DFT results

HSE06 predicts that Pd₅Sn₇ (I4mm, #107) has a C33 of 137.9 GPa, a C44 of 27.52 GPa, a Hill-averaged Poisson ratio of 0.342, a v_L (polycrystal) of 4.009 km s⁻¹, a polycrystalline transverse sound velocity of 1.965 km s⁻¹ and a Θ_D (elastic) of 238.4 K.
GGA-PBEsol predicts that Rb₂SnZn₂Te₄ (C2/m, #12) (remark: doubtful) has a m_e* of 0.40 mₑ.
r²SCAN gives Mg2Zn2S3Te (P3m1) a minimum optical phonon frequency ω_min at the Γ point (imaginary modes negative) of 40.15 cm⁻¹.
r²SCAN predicts that MnPt₅ (Cmmm, #65) ((010) plane strained biaxially by +2%) (remark: without LO-TO splitting) has a highest Γ-point phonon frequency of 213 cm⁻¹.
SevenNet-0 (machine-learned potential) gives Co₂In₂Ge (P-3m1, #164) a minimum optical phonon frequency ω_min at the Γ point (imaginary modes negative) of 97.24 cm⁻¹.
r²SCAN+D3(BJ) gives AuSeCl (P-1, #2) a minimum optical phonon frequency ω_min at the Γ point (imaginary modes negative) of 49.21 cm⁻¹.
MACE-MPA-0 (machine-learned potential) predicts that ZrMn₂As₂ (I4/mmm, #139) (remark: doubtful: it relaxed to a cell whose proportions differ from the given one's by over 8%) has a minimum optical phonon frequency ω_min at the Γ point (imaginary modes negative) of 91.07 cm⁻¹.
r²SCAN gives Os₃Al (Fm-3m, #225) (remark: without LO-TO splitting) a highest Γ-point phonon frequency of 304 cm⁻¹.
HSE06 predicts that Nb₄CuIn (I422, #97) has a calculated band-gap energy of 0.00 eV.
r²SCAN gives Sc₂CS (R-3m, #166) a formation energy per atom of -1.61 eV atom⁻¹.
GGA-PBEsol predicts that AgGaSSe (I2₁2₁2₁, #24) (remark: doubtful) has an average κ_L at 300 K of 0.867 W/(m·K) and an orientation-averaged phonon thermal conductivity at 300 K for isotopically pure material of 0.871 W/(m·K).
r²SCAN predicts that Zn₅NiV₄O₁₆ (C2/m, #12) (remark: doubtful) has a m_e* of 4.52 mₑ.
OFR2 predicts that ScAu2Sb (P4/mmm) has an atomic volume of 19.4 Å³/atom.
RS-DDH gives K₂ZnSe₂ (Immm, #71) a calculated band-gap energy of 1.88 eV. In the lab, K2ZnSe2 (Ibam) shows a band gap of 3.4 eV (powder, diffuse reflectance).
vdW-DF3-opt2 gives La₂AlCd (Cmmm, #65) an atomic volume of 28.2 Å³/atom.
GGA-PBEsol gives TaMoVCrC₂ (P4mm, #99) a C33 of 516.0 GPa, a C44 of 141.8 GPa, a Hill-averaged Poisson ratio of 0.256, a v_L (polycrystal) of 7.151 km s⁻¹, a polycrystalline transverse sound velocity of 4.097 km s⁻¹ and a Θ_D (elastic) of 604.9 K.